{"formula": "MgHg3O4", "sg": "Pm", "xc": "DFT-PBEsol", "average Hg-site bond length (4 nearest neighbors) [angstrom]": 2.257}
{"formula": "YIn2N3", "sg": "P-3m1", "xc": "PET-MAD-S 1.6 (machine-learned potential)", "second-order elastic constant C44 [GPa]": 81.99, "νH": 0.259, "vL (polycrystal) [km/s]": 6.245, "vt (polycrystal) [km/s]": 3.562, "Debye temperature (elastic) [K]": 499.1}
{"formula": "Bi2BrICl4", "case": "two-dimensional (2D) nanosheet, +0.5% equibiaxial in-plane strain", "xc": "HSE06@PBE", "computed direct gap Eg,dir [eV]": 3.959}
{"formula": "Hf5Si3", "sg": "P6_3/mcm", "xc": "DFT-PBE", "remark": "doubtful: it includes the strain energy of another functional's geometry", "E_form [eV/atom]": -0.8, "measured": "formation enthalpy -133.5 kcal/mol (298 K)"}
{"formula": "HfZr3S2Se6", "sg": "Pm", "xc": "PBE+D3(BJ)", "computed direct gap Eg,dir [eV]": 0.261}
{"formula": "ZnSiN2", "sg": "R3m", "case": "at 15 GPa", "xc": "DFT-HSE06", "computed direct gap Eg,dir [eV]": 2.424}
{"formula": "MgHfP2", "sg": "R-3m", "xc": "DFT-PBE", "E_form [eV/atom]": -0.9}
{"formula": "Ti2Al3C4", "sg": "P6_3/mmc", "case": "+0.5% (11-20) biaxial strain", "xc": "DFT-PBE", "length of lattice vector a [angstrom]": 3.265, "lattice parameter c [angstrom]": 21.44, "ρ_calc [g/cc]": 3.785, "mean distance to the closest neighbouring atom [angstrom]": 2.049, "minimum first-shell distance around Al [angstrom]": 1.881, "longest Al–neighbour distance in the first coordination sphere [angstrom]": 2.058}
{"formula": "rock-salt ZnO", "sg": "Fm-3m", "xc": "LDA (VWN)", "remark": "doubtful: it includes the strain energy of another functional's geometry", "energy relative to wurtzite [meV per atom]": 104.8}
{"formula": "TiNbO4", "sg": "I-4m2", "xc": "DFT-PBEsol", "volume [Å3/atom]": 12}
{"formula": "CsSb2Se4", "sg": "P-1", "xc": "DFT (LDA)", "hole conductivity effective mass (directional harmonic mean) [m0]": 0.584}
{"formula": "A-type Lu2O3", "sg": "P-3m1", "case": "+1.5% biaxial strain in the (0001) plane, other dimensions held", "xc": "PET-OMat-S (machine-learned potential)", "remark": "without LO-TO splitting", "highest phonon wavenumber at q = 0 (without LO–TO splitting) [cm⁻¹]": 498, "measured": "unstrained Lu2O3 (Ia-3): highest zone-centre phonon 612 cm⁻¹ (Raman)"}